{"compound": "CoNiSi4", "space_group": "R-3m", "system": "+1% biaxial strain in the (0001) plane", "method": "DFT-r2SCAN", "atomic volume [A^3/atom]": 12.8}
{"compound": "As2AlB3N6", "space_group": "P3m1", "system": "at 4 GPa", "method": "rev-vdW-DF2", "atomic volume [A^3/atom]": 10.0}
{"compound": "BaCaHf2O6", "space_group": "P4mm", "method": "MACE-MPA-0 (machine-learned potential)", "atomic volume [A^3/atom]": 14.5}
{"compound": "tetragonal ScBa2BiO6", "space_group": "No. 123", "system": "+1.5% biaxial strain parallel to (001)", "method": "PET-OMat-S (machine-learned potential)", "atomic volume [A^3/atom]": 15.9}
{"compound": "rhombohedral ordered Mg0.5Zn0.5O", "space_group": "No. 160", "system": "at a pressure of 2 GPa", "method": "PET-MAD-S 1.6+D3(BJ) (machine-learned potential)", "atomic volume [A^3/atom]": 11.5}
{"compound": "monoclinic YAl3O6", "space_group": "No. 12", "method": "DFT-r2SCAN", "atomic volume [A^3/atom]": 11.4}
{"compound": "KFeF3", "space_group": "Pm-3m", "method": "MACE-MPA-0 (machine-learned potential)", "remark": "not the ground state", "atomic volume [A^3/atom]": 15.0, "measured": "volume 13.98 Å³/atom (diffraction)"}
{"compound": "monoclinic ordered Ge0.8125Si0.1875", "space_group": "No. 8", "method": "GFN1-xTB (tight binding)", "atomic volume [A^3/atom]": 23.9}
{"compound": "monoclinic Ir2Au2Ga3Al3", "space_group": "No. 6", "method": "DFT (LDA)", "atomic volume [A^3/atom]": 16.1}
{"compound": "SnSSe", "space_group": "Cm", "method": "PET-OMat-S+D3(BJ) (machine-learned potential)", "atomic volume [A^3/atom]": 24.2}
{"compound": "monoclinic ZrSi2N4", "space_group": "No. 6", "method": "DFT-PBEsol", "atomic volume [A^3/atom]": 12.3}
{"compound": "orthorhombic Sb2Se3", "space_group": "No. 62", "system": "under uniaxial strain of +1.5% in the [010] direction", "method": "PBE+D3", "atomic volume [A^3/atom]": 28.4, "measured": "unstrained Sb2Se3 (Pnma): volume 27.09 Å³/atom (diffraction)"}
{"compound": "fcc Fe", "method": "PET-OMat-S (machine-learned potential)", "remark": "not the ground state", "atomic volume [A^3/atom]": 10.3, "measured": "volume 11.58 Å³/atom (diffraction)"}
{"compound": "orthorhombic ordered Hf0.25Ti0.75O2", "space_group": "No. 65", "system": "+3% biaxial strain parallel to (100)", "method": "SevenNet-l3i5+D3(BJ) (machine-learned potential)", "atomic volume [A^3/atom]": 11.5}
{"compound": "tetragonal ordered Hf0.5Ti0.5N", "space_group": "No. 123", "system": "under uniaxial strain of +0.8% in the [110] direction", "method": "DFT-PBE", "atomic volume [A^3/atom]": 10.7}
{"compound": "rhombohedral LaLuAl2O6", "space_group": "No. 155", "method": "DFT-PBE", "atomic volume [A^3/atom]": 10.7}
{"compound": "orthorhombic ordered W0.75Mo0.25Se2", "space_group": "No. 25", "method": "PBE+D3(BJ)", "atomic volume [A^3/atom]": 19.8}
{"compound": "orthorhombic SrGa2S4", "space_group": "No. 66", "method": "DFT-PBEsol", "atomic volume [A^3/atom]": 23.2}
{"compound": "orthorhombic Te", "space_group": "No. 26", "method": "DFT-PBE", "atomic volume [A^3/atom]": 33.3, "measured": "Te (P3121): volume 33.99 Å³/atom (diffraction)"}
{"compound": "CuSnF6", "space_group": "R-3", "system": "-1% uniaxial strain along [0001]", "method": "PET-OMat-S (machine-learned potential)", "atomic volume [A^3/atom]": 14.0, "measured": "unstrained CuSnF6 (R-3): volume 13.12 Å³/atom (diffraction)"}
{"compound": "trigonal ordered In0.75Ga0.25Se", "space_group": "No. 156", "system": "under uniaxial strain of -1% in the [11-20] direction", "method": "PBE+D3(BJ)", "atomic volume [A^3/atom]": 28.1}
{"compound": "monoclinic Ru2PbSi", "space_group": "No. 4", "method": "MACE-MPA-0 (machine-learned potential)", "atomic volume [A^3/atom]": 16.6}
{"compound": "YMo4N5", "space_group": "P4/mmm", "system": "-3% uniaxial strain along [001]", "method": "PET-OMAD-S (machine-learned potential)", "atomic volume [A^3/atom]": 17.6}
{"compound": "TiSn2SSe5", "space_group": "P3m1", "system": "+3% uniaxial strain along [11-20]", "method": "PET-OMat-S+D3(BJ) (machine-learned potential)", "atomic volume [A^3/atom]": 23.9}